First-principles data

Measurements on NbSiAs (P4/nmm) find a resistivity of 410 μΩ cm (300 K).
Task: estimate the PBEsol result for NbSiAs [No. 129] (remark: doubtful).
Answer: phonon resistivity ρph perpendicular to c at T = 300 K 35.65 μΩ·cm, phonon-limited resistivity along the c axis at 300 K 47.47 μΩ·cm, electron-phonon coupling strength λ 0.164 and electronic mean free path at T = 300 K 14.40 nm

Q: What does PBEsol give for TiRuPtSi2 (titanium ruthenium platinum silicide) [No. 119]?
A: The V/N is 14.9 Å3/atom.

Q: What does RPBE give for WTaC2 (tungsten tantalum carbide) [No. 156]?
A: The density of electronic states g(E) within roughly 0.2 eV on either side of the Fermi level is 0.612 states/eV per atom and the Fermi-surface average of vF is 3.644 10⁵ m/s.

In the lab, TiCoSb (F-43m) shows a longitudinal speed of sound of 5.699 km/s, a transverse speed of sound of 3.23 km/s (half-Heusler, ceramic) and a Debye temperature of 416 K (polycrystal, from elastic constants, from speeds of sound).
Task: estimate the PET-OMAD-S (machine-learned potential) result for half-Heusler TiCoSb [No. 216].
Answer: polycrystalline longitudinal elastic wave velocity vl 5.658 km/s, transverse sound velocity vt of the polycrystalline aggregate 3.053 km/s and Debye temperature derived from elastic moduli 399.2 K